| Crystal | Symmetry | System | Method | Mean atomic volume [Å³ per atom] | lab value |
|---|---|---|---|---|---|
| orthorhombic TaPd3Si5 | No. 44 | - | DFT-r2SCAN | 16.6 | - |
| Ruddlesden-Popper strontium orthostannate | No. 139 | at 1.5 GPa | rigid-ion Morse (force field) | 14.8 | - |
| triclinic C9H5N | No. 2 | biaxially strained by -0.75% in the (001) plane | rVV10 | 10.7 | unstrained C9H5N (P-1): volume = 11.28 Å³/atom (120 K, diffraction) |
| monoclinic PS3F | No. 7 | - | r2SCAN+D3(BJ) | 22.3 | - |
| monoclinic NbW2AgAl5 | No. 5 | biaxially strained by -0.5% in the (100) plane | MACE-MPA-0 (machine-learned potential) | 15.9 | - |
| KNaMnCl6 | C2 | spins parallel | PBEsol+U | 28.1 | - |
| trigonal Hg2ZnSeTe2 | No. 156 | - | r2SCAN+D3(BJ) | 30.6 | - |
| tetragonal MgPt5Sn | No. 123 | - | LAK | 17.7 | - |
| Ni3Sn | P63/mmc | - | DFT-PBEsol | 12.4 | volume = 12.89 Å³/atom (diffraction) |
| hexagonal K2ScInO4 | No. 187 | biaxially strained by +1% in the (0001) plane | DFT-r2SCAN | 14.4 | - |
| orthorhombic VOBr3 | No. 39 | - | PET-OMat-S+D3(BJ) (machine-learned potential) | 31.6 | - |
| monoclinic HgInAs | No. 12 | - | DFT-r2SCAN | 24.3 | - |